DFT results

HSE06 run on Cs₂HgSe₂ [Pbam, No. 55] finished: calculated E_g = 2.8 eV [expt.: optical gap 3.0 eV (at an unstated temperature, by diffuse reflectance, on a powder)]
BEEF-vdW run on α-tin monosulfide [Pnma, No. 62] finished: longitudinal acoustic velocity (v_L) = 2.93 km s⁻¹, shear wave velocity = 1.75 km s⁻¹, θ_D = 188 K [expt.: longitudinal speed of sound 3715 m/s, or 3.715 km/s (ultrasonic pulse echo), transverse speed of sound 1701 m/s (ultrasonic pulse echo), Debye temperature 190 K (effective lattice temperature seen by Sn, high-temperature region, 119Sn Mössbauer recoil-free fraction)]